Simulation summary

* Ga<sub>2</sub>In<sub>4</sub>PAs<sub>5</sub> (space group C2, #5), point defect P<sub>In</sub><sup>0</sup> (next to 3 As and 1 P), 36-atom supercell, referenced to the pure elements: r2SCAN formation energy 2.56 eV
* Sn<sub>6</sub>AuPdSb<sub>2</sub>, thin film exposing the (100) face, film thickness ~12 Å, plane indexed on the ordered lattice, Pb replacing the outermost Sn atoms: r2SCAN density of states within about 0.2 eV of the Fermi level 0.379 states/eV per atom
* Cl4GaOTa, Br_Cl in a sheet, site fraction 1/16: HSE06 calculated widest gap near the Fermi level 2.898 eV, calculated gap between filled and empty levels 2.898 eV
* Cu2CdSiS4 (space group Pmn21), Sn substituting for S (site 2 of 3), 1 in 16: r2SCAN lattice constant a 7.573 Å, lattice constant b 6.517 Å, lattice constant c 6.359 Å, mean distance from the doped site to its 4 nearest neighbours 2.602 Å, change in volume per atom 2.625 %
* BaC<sub>2</sub> (space group C2/c, #15), point defect Y<sub>Ba</sub>, substitution level 1/8: PBEsol (remark: doubtful: the cell isn't fully relaxed) substitution energy -0.65 eV
* KV3Sb5 (space group P6/mmm), Bi substituting for Sb (6-fold site), 1 in 15: vdW-DF-C09 density of states within about 0.4 eV of the Fermi level 0.625 states/eV per atom
* MgZn2O3 (space group Pm): HSE06 calculated widest gap near the Fermi level 3.122 eV, calculated gap between filled and empty levels 3.122 eV; vs measured: MgZn2O3 (alloy, P63mc): band gap = 3.99 eV (film, optical transmission)
* RhRu<sub>3</sub> (space group Imm2, #44): HSE06 calculated band gap 0.00 eV
* Ni<sub>4</sub>La<sub>3</sub>Si<sub>2</sub> (space group C2/m, #12), (010) surface, 8.0 Å thick: HSE06 work function 3.46 eV
* ZnPtZr (space group P-62m, #189): PET-MAD-S 1.6 (machine-learned potential) elastic constant C44 65.27 GPa, highest zone-centre vibration of the computed cell 221.3 cm⁻¹, Poisson's ratio (Hill average) 0.347, longitudinal speed of sound in a polycrystal 4.422 km/s, transverse speed of sound in a polycrystal 2.142 km/s, elastic Debye temperature 277.1 K
* InAu7Ge2 (space group I4/mmm), Ni substituting for Au (4-fold site), 14.3% Ni: r2SCAN (remark: doubtful) lattice constant c 19.56 Å
* V7Mo2 (space group C2/m), (100) surface, 9.0 Å film: HISS density of states within about 0.2 eV of the Fermi level 0.633 states/eV per atom
* ScZnIn2 (space group Cmcm), (001) surface, 9.9 Å film: r2SCAN+rVV10 surface energy 1.05 J/m²
* Ni<sub>5</sub>Mn (space group P-62m, #189), (10-10) surface, 3.7 Å thick: r2SCAN work function 4.25 eV
* Sr5O4 (space group I4/m), (101) surface, 8.8 Å film: PBEsol work function 2.73 eV
* MoNbTaP<sub>3</sub> (space group Cm, #8), (010) surface, 6.5 Å thick: HSE06 work function 4.25 eV
* orthorhombic PdSe<sub>2</sub>, point defect Re<sub>Pd</sub>, substitution level 1/8: PBEsol+DMFT largest lasting moment of a d shell in the paramagnet 0.095 μB, largest instantaneous moment of a d shell 0.903 μB
* AgPtZrMg (space group F-43m, #216), (110) surface, 9.3 Å thick: r2SCAN+SOC density of states within about 0.2 eV of the Fermi level 0.601 states/eV per atom
* Zn<sub>2</sub>HgCdSe<sub>4</sub> (space group Pm, #6), point defect V<sub>Se</sub><sup>0</sup> (next to 1 Cd, 2 Hg and 1 Zn), simulation box of 32 atoms: HSE06 calculated widest gap near the Fermi level 2.014 eV, calculated gap between filled and empty levels 2.014 eV
* Ga<sub>2</sub>MnMo<sub>3</sub>C<sub>2</sub> (space group P3m1, #156), (11-20) surface, 6.0 Å thick: PBEsol density of states within about 0.2 eV of the Fermi level 0.802 states/eV per atom, spin polarisation near the Fermi level -5.83 %, largest spin moment on one atom 2.434 μB
* MoTa<sub>2</sub>HfC<sub>4</sub> (space group I-4m2, #119), point defect V<sub>Hf</sub><sup>0</sup>, simulation box of 32 atoms: PBEsol density of states within about 0.4 eV of the Fermi level 0.265 states/eV per atom
* Li<sub>3</sub>K<sub>2</sub>CsSe<sub>3</sub>O<sub>12</sub> (space group Imm2, #44): PBEsol (remark: doubtful: the cell's symmetry or starting geometry may have kept it from a lower structure) hole mass (harmonic mean over directions) 2.311 m_e
* PdSrF<sub>4</sub> (space group I4/mcm, #140), point defect K<sub>Sr</sub>, substitution level 1/4: r2SCAN substitution energy 4.86 eV
* PtCo<sub>2</sub>W (space group I-4m2, #119): r2SCAN formation energy -0.07 eV per atom